Simulation summary

rVV10 predicts that BN [#194] (+0.5% biaxial strain in the (0001) plane) has a volume of 9.3 Å³/atom. Experiment gives unstrained BN (P63/mmc) a volume of 9.04 Å³/atom (diffraction).
DFT-PBE predicts that AlTiY2O6 [#123] has a volume of 11.0 Å³/atom.
MACE-MPA-0 (machine-learned potential) gives AgIn3 [I4/mmm] (-1% biaxial strain in the (001) plane) a volume of 24.2 Å³/atom.
DFT (LDA) gives 3R-InSe a volume of 28.2 Å³/atom.
CHGNet 0.3.0 (machine-learned potential) gives Nb2O5 [#55] (+0.5% uniaxial strain along [010]) (remark: doubtful: it relaxed to a cell whose proportions differ from the given one's by over 8%) a volume of 18.5 Å³/atom. As measured, unstrained Nb2O5 (C2/c) has a volume of 11.91 Å³/atom (diffraction).
DFT-r2SCAN predicts that Ti2ZrMoC4 [C2/m] (-0.5% biaxial strain in the (001) plane) has a volume of 10.8 Å³/atom.
optB88-vdW gives ZnCa2N2 [#139] a volume of 16.0 Å³/atom. Experiment gives it a volume of 16.26 Å³/atom (diffraction).
DFT-r2SCAN gives PbSi3 [#115] a volume of 24.6 Å³/atom.
GFN1-xTB (tight binding) gives Bi4Te2Se [#166] (+0.8% uniaxial strain along [1-100]) a volume of 30.0 Å³/atom.
PET-OMat-S+D3(BJ) (machine-learned potential) gives MgGeSb2 [Pna21] (-1% biaxial strain in the (001) plane) a volume of 30.8 Å³/atom.
DFT (LDA) gives Ge2SSe [P21/m] a volume of 20.1 Å³/atom.
PET-OMAD-S (machine-learned potential) predicts that AlSc5N6 [#12] (-0.8% biaxial strain in the (001) plane) has a volume of 10.6 Å³/atom.
MS2 predicts that InTl [#166] has a volume of 26.7 Å³/atom.
SCAN predicts that GaIn3N4 [P3m1] has a volume of 14.5 Å³/atom.
DFT-PBEsol predicts that CdSeO3 [#62] has a volume of 11.8 Å³/atom. As measured, CdSeO3 (Pnma) has a volume of 13.43 Å³/atom (298 K, diffraction).
PBE+D3(BJ) gives TiN [#139] a volume of 11.1 Å³/atom. Measurements on TiN (Fm-3m) find a volume of 9.51 Å³/atom (diffraction).